First-principles data

LDA run on B2 nickel monoaluminide finished: mean atomic volume = 11 Å3/atom [measured: volume = 11.96 Å³/atom (diffraction)]
PET-OMAD-S (machine-learned potential) run on o-hafnia (space group Pca21, no. 29) finished: mean atomic volume = 11 Å3/atom [measured: HfO2 (P21/c): volume = 11.53 Å³/atom (diffraction)]